Computed values

Calculations on MgO (I4/m) with r²SCAN+rVV10 yield a computed minimum direct band gap of 3.66 eV. Experiment gives MgO (Fm-3m) a band gap of 7.6 eV.
With r²SCAN+rVV10, we obtain for KCu2Cl4F (P-1, No. 2) a maximum magnetic moment on an individual atom of 0.63 μ_B, a μ_0M of 0.00 T and an energy by which FM order is favored over the best competing order of -4 meV per magnetic atom.
Calculations on Ca4RuO6 (R-3c) with hybrid DFT (HSE06) yield a computed band gap of 1.92 eV.
With DFT (r2SCAN), we obtain for Y2Fe3Ir (R-3m) a shear modulus of 64 GPa and a Young's modulus of elasticity of 163 GPa.
With DFT (r2SCAN), we obtain for TiSiH (Cmcm) a ΔH_f of -0.36 eV atom⁻¹.
With the RPA on the volume (on r²SCAN's orbitals), we obtain for Li5AsO (Pnma, No. 62) an equilibrium volume V_0 within the random phase approximation (RPA) of 12.17 Å³ per atom.
Calculations on HfVO3 (R3c, No. 161) with r²SCAN+U yield a bulk elastic modulus of 182 GPa.
Calculations on Li2HgZnI4(110) surface (I-42m, No. 121) with DFT (r2SCAN) yield a surface energy per unit area of 0.01 J m-2.
Calculations on NiIrCl5 (P-1) with r²SCAN+U+rVV10 yield a net magnetization of 0.00 μ_B/atom.
Calculations on Cr2VTe3(21-30) surface (P6_3/mcm, No. 193) with r²SCAN+rVV10 yield a WF of 4.69 eV.
With r²SCAN+rVV10, we obtain for CuRu2OI6 (C2/m, No. 12) a computed band gap of 0.14 eV.
Calculations on MnNbN (P4/nmm, No. 129) (double counting: following, bands: pbesol, kelvin: 600) with PBEsol+DMFT at 600 K, paramagnetic yield an E_g (DMFT, paramagnetic) of 0.0 eV, a DMFT mass enhancement of 3.90, a DMFT-calculated electronic heat capacity coefficient per f.u. of 44.4 mJ/(mol K²), a largest long-time local moment (z component, paramagnetic DMFT) of 1.70 μ_B and a largest instantaneous local magnetic moment along one axis from DMFT of 2.57 μ_B.
Calculations on NbCo3P2 (Pmmn, No. 59) with r²SCAN+rVV10 yield a density ρ of 7.92 g/cm^3, a formation energy with respect to competing phases of -8 meV atom⁻¹, a cohesive energy (E_coh) of 5.52 eV atom⁻¹ and an electronic density of states at the Fermi level N(E_F) of 0.38 per eV per atom.
Calculations on GdScO3 (Cmcm, No. 63) with DFT (r2SCAN) yield an atomic volume of 12.2 Å³ per atom. In experiments on GdScO3 (Pnma), the volume is 12.47 Å³/atom (diffraction).
With spin-polarised G0W0@HSE06 (with r²SCAN+U's spin-orbit coupling added), we obtain for InMoO3 (R-3, No. 148) (start: HSE06) a QP band gap E_g (G0W0/HSE06, with SOC) of 2.33 eV, a CBM spin splitting (G0W0+SOC, HSE06 starting point) of 0.00 eV and an energy of the lowest unoccupied d state above the CBM (G0W0 on HSE06, with SOC) of 1.27 eV.
Calculations on LiNi5CoO8 (Immm, No. 71) with r²SCAN+U yield a net magnetization of 0.00 μ_B/atom.